DFT results

Formula  Space group  Case  observed  Method  Remark  Result
C14H18Au2Cl4N2  C2/m  -0.75% biaxial strain in the (001) plane  unstrained C14H18Au2Cl4N2 (C2/m): volume 11.88 Å³/atom (298 K, diffraction)  PET-OMat-S+D3(BJ) (machine-learned potential)  -  volume 11.0 Å³ per atom
VCr$_7$  I4/mmm  -  -  DFT-r2SCAN  -  lattice constant a 4.021 Å; lattice constant c 11.40 Å; density 7.476 g/cm³; mean distance to the nearest neighbour 2.458 Å; shortest distance from V to its first shell of neighbours 2.473 Å; longest distance from V to its first shell of neighbours 2.473 Å
InGaZnO$_4$  R3m  -1.5% (11$\bar{2}$0) biaxial strain  unstrained InGaZnO4 (amorphous): electron mass 0.34 m_e  GAM  -  mean electron effective mass 0.20 electron masses
Hf3Ta2N5  C2/m  -  -  DFT-r2SCAN  -  density 14.37 g/cm³; mean distance to the nearest neighbour 2.207 Å; lattice constant a 10.60 Å; lattice constant b 3.155 Å; lattice constant c 7.665 Å; β of the conventional cell 119.2 °
Pt2TaS6  C2/m  -  -  DFT-HSE06  doubtful: it includes the strain energy of another functional's geometry  formation energy -0.56 eV per atom
CSe$_2$  Pa$\bar{3}$  -  -  DFT (LDA)  -  volume 25.8 Å³ per atom
ZrRuCoAl  F-43m  -  -  DFT-HSE06  doubtful: the cell isn't fully relaxed; without LO-TO splitting  highest zone-center phonon frequency 301 cm⁻¹
Ba$_2$CoAgN  P4/mmm  -  -  DFT-PBEsol  -  density of states within about 0.2 eV of the Fermi level 0.461 states/eV per atom
Sc$_4$CoPd$_2$Zn  R$\bar{3}$m  -  -  DFT-r2SCAN  -  density 6.195 g/cm³; mean distance to the nearest neighbour 2.748 Å; lattice constant a 4.603 Å; lattice constant c 22.66 Å; mean distance from the Co site to its 8 nearest neighbours 2.771 Å
hcp Ru  P6$_3$/mmc  uniaxially strained by +0.75% along [11$\bar{2}$0]  -  DFT-HSE06  -  density of states within about 0.2 eV of the Fermi level 0.599 states/eV per atom; mean Fermi velocity 9.053 10⁵ m/s
MgTiGe₂O₇  C2  -  -  SevenNet-0 (machine-learned potential)  -  lowest optical phonon at the zone centre (negative if imaginary) -113.8 cm⁻¹
Hf$_2$Ni$_3$CuAl$_2$  P3m1  -  -  MN12-SX  -  calculated band gap 0.00 eV
Ni$_9$InSn$_2$  P4/mmm  -  -  DFT-r2SCAN  -  net magnetic moment 0.10 μB per atom
HfNbGaC  P$\bar{6}$m2  -  -  DFT-PBEsol  -  lowest optical phonon at the zone centre (negative if imaginary) 65.34 cm⁻¹
AgAl$_2$S$_4$  P$\bar{4}$2m  +1% (001) biaxial strain  -  HISS  -  volume 22.2 Å³ per atom
β-SrGeP$_2$O$_8$  -  -  SrGeP2O8 (C2/c): volume 12.17 Å³/atom (293 K, diffraction)  LAK  -  volume 12.3 Å³ per atom